Calculated properties

Sn3PtS8 [R-3m] | DFT-PBEsol | conduction-band effective mass: 0.49 m_e
monoclinic ordered Ge$_{0.625}$Si$_{0.375}$ [Cm, #8], (001)-plane biaxial strain: -3% | DFT-PBE | strain energy: 21.54 meV/atom | average in-plane stress (σ$_{xx}$ + σ$_{yy}$)/2 (tensile > 0): -5.232 GPa
tetragonal FeGa$_2$Te$_4$ [P-42m, #111] | HSEsol (remark: not the ground state) | highest spin magnetic moment among all atomic sites: 3.409 μB
Li2MnCoP2 [P-4m2] | DFT-PBEsol | density of states within about 0.2 eV of the Fermi energy: 0.542 states/eV per atom
wurtzite zinc telluride, -1% strain applied along the [0001] axis | HSE06@PBE | calculated minimum direct energy gap: 2.302 eV; vs lab value: ZnTe (P63mc): band gap 2.3 eV (nanostructure, micro-photoluminescence of single nanowires at room temperature)
γ-P3N5 [Imm2], -2.4% biaxial strain in the (001) plane | rSCAN | volume per atom: 8.9 Å³ per atom; vs lab value: unstrained P3N5 (Imm2): volume 9.25 Å³/atom (diffraction)
rhombohedral PtNiCu$_2$ [R-3m, #166] | EAM (force field) | bulk modulus B$_0$: 153 GPa
cubic Si$_7$C [P-43m, #215], +1% strain applied along the [001] axis | DFT-PBE | density of states within about 0.2 eV of the Fermi energy: 0.048 states/eV per atom | strain energy: 0.760 meV/atom | uniaxial stress σ (positive in tension): 1.435 GPa
hexagonal titanium(III) nitride [P6$_3$/mmc, #194] | SCAN | volume per atom: 9.5 Å³ per atom; vs lab value: TiN (Fm-3m): volume 9.51 Å³/atom (diffraction)
tetragonal CoNi$_2$Sn$_6$ [I4/mmm, #139] | WC | calculated band-gap energy: 0.00 eV
trigonal InBN$_2$ [P3m1, #156] | DFT (LDA) (remark: doubtful) | heat of formation: -0.09 eV/atom
cubic BaMnWHfO$_6$ [F-43m, #216] | DFT-PBEsol | highest spin magnetic moment among all atomic sites: 3.691 μB
hexagonal CuIn$_2$SnO$_6$ [P-6m2, #187] | CHGNet 0.3.0 (machine-learned potential) | volume per atom: 13.0 Å³ per atom
hexagonal ordered W$_{0.5}$Mo$_{0.5}$Se$_2$ [P-6m2, #187] | PBEsol0 | calculated minimum direct energy gap: 2.358 eV; vs lab value: W0.5Mo0.5Se2 (alloy, P63/mmc): smallest direct gap 1.6 eV (80 K, reflectance)
orthorhombic NbW [Cmmm, #65] | DFT-PBEsol | heat of formation: -0.05 eV/atom
MoSi2-type Ti2Zn [I4/mmm] | DFT-PBE | Debye temperature derived from elastic moduli: 389.1 K
orthorhombic MgZnCu [Imma, #74], +2.4% strain applied along the [100] axis | PBE+D3(BJ) | density of states within about 0.2 eV of the Fermi energy: 0.235 states/eV per atom | uniaxial stress σ (positive in tension): 3.551 GPa
hexagonal ZnTlGe [P6$_3$mc, #186], lattice fixed to that of LiTlGe | PW91 | calculated band-gap energy: 0.00 eV
VReS2Se2 [P-6m2] | rev-vdW-DF2 | volume per atom: 18.9 Å³ per atom
tetragonal Mo$_2$Fe$_2$N [P4/mmm, #123] | MACE-MPA-0 (machine-learned potential) | bulk modulus B$_0$: 205 GPa
LaYSc2O6 [P-3m1] | DFT-r2SCAN | volume per atom: 14.3 Å³ per atom
TaNbS$_2$Se$_2$, nanosheet | DFT-PBE | work function φ: 4.97 eV
LiF [Fm-3m], +1.6% uniaxial strain along [001], other dimensions held | DFT-PBEsol | lowest ω$_{opt}$(Γ) (< 0 if imaginary): 259.5 cm⁻¹ | mean high-frequency relative permittivity: 2.078 | directionally averaged long-wavelength refractive index: 1.442 | n$_e$ − n$_o$: 0.003; vs lab value: unstrained LiF (Fm-3m): electronic permittivity 1.96, refractive index 1.3915 (single crystal, at 589 nm, 293 K)
rhombohedral ordered AlP$_{0.5}$As$_{0.5}$ [R3m, #160], -1.5% strain applied along the [0001] axis | r2SCAN+D4 | calculated band-gap energy: 1.71 eV
orthorhombic Sc$_2$InAlN$_4$ [Cmmm, #65], +1% strain applied along the [100] axis | DFT-PBE | distance from indium to the furthest atom in its first coordination sphere: 2.368 angstrom | average lateral strain: -0.208 %
GeSe, sheet, on the lattice of GeS | revPBE | conduction-band effective mass: 0.20 m_e
tetragonal ordered Hf$_{0.5}$Ti$_{0.5}$O$_2$ [I4$_1$/a, #88] | DFT-PBEsol | volume per atom: 10.4 Å³ per atom
calcite-type zinc(II) carbonate | DFT (LDA) | calculated band-gap energy: 3.58 eV
hexagonal rubidium cadmium tribromide [P6$_3$mc, #186] | PBE0 | calculated minimum direct energy gap: 4.490 eV
tetragonal ordered Mo$_{0.5}$W$_{0.5}$O$_3$ [P4mm, #99] | DFT-PBEsol | lowest ω$_{opt}$(Γ) (< 0 if imaginary): -410.2 cm⁻¹
tetragonal SrCaTi$_2$O$_6$ [I-42m, #121], (001)-plane biaxial strain: -2.4% | BLYP | harmonic mean of the directional hole effective masses: 1.028 m_e
RhCo [P3m1], +1.2% biaxial strain in the (0001) plane | DFT-PBEsol | magnetization M: 0.85 μB/atom